Formula  Space group  Case  Theory  Result  observed
HInO2  Pmn21  -  PBEsol  unit cell dimension a 3.284 Å; b lattice parameter 4.542 Å; cell length c 5.281 Å; calculated density 6.233 g/cc; mean NN distance 1.432 Å; shortest nearest-neighbor distance 1.094 Å  a = 3.27, b = 4.56, c = 5.26 Å (diffraction, on the paper's own axes), density 6.25 g/cm³ (X-ray density)
Nb3Sb  P42/mmc  with -1.6% equibiaxial strain applied parallel to (001)  PBEsol  unit cell dimension a 5.151 Å; cell length c 5.296 Å  -
CaSiGe  R3m  -  r2SCAN  unit cell dimension a 3.901 Å; cell length c 15.80 Å  -
gray selenium (Se)  -  substitutional antimony, Sb doping level: 1.85%  PBE+D3(BJ)  unit cell dimension a 4.103 Å; cell length c 5.104 Å; mean dopant–neighbour distance over the 2 closest atoms 2.646 Å; volumetric strain based on volume per atom 1.415 %  -